Computed values

[HSE06+D3(BJ)] beta-V2O5 (P21/m), +3% uniaxial strain along [010]: theoretical electronic band gap = 2.69 eV; vs expt.: unstrained V2O5 (layered bulk V2O5, Pmmn): optical gap = 2.35 eV (optical measurement from earlier literature)
[HSE06 hybrid DFT] cubic YIn3N4 (#221): theoretical electronic band gap = 0.49 eV
[PET-OMat-S (machine-learned potential)] cubic Cr2AuSe4 (#227): Hill-averaged shear modulus G_H = 25.77 GPa, VRH-averaged elastic modulus E = 68.82 GPa, c11 = 99.23 GPa, c12 = 54.90 GPa, c44 = 28.50 GPa, Poisson's ratio from the Hill-averaged bulk and shear moduli = 0.335
[r2SCAN meta-GGA] orthorhombic Ta2WCo5 (#47), at 8 GPa: cell length a = 3.586 Å, unit cell dimension b = 3.616 Å, cell length c = 7.528 Å, mass density = 14.30 g cm⁻³, mean nearest-neighbour (NN) spacing = 2.524 Å, smallest first-neighbour distance of cobalt = 2.503 Å
[GW (G₀W₀@r²SCAN)] rhombohedral Ge3Si3N8 (#146), +0.75% biaxial strain in the (0001) plane: theoretical lowest direct band-gap energy E_dir = 4.904 eV
[vdW-DF2] orthorhombic Ag2ZnCl4 (#42) (remark: doubtful: it includes the strain energy of another functional's geometry): energy relative to the ordered I-4 structure = 13.92 meV per atom
[HSEsol] trigonal Nb6C (#162): DOS within ~0.2 eV of E_F = 0.668 states/eV per atom
[DFT-LDA] Ti2VAu (P4/mmm): theoretical electronic band gap = 0.00 eV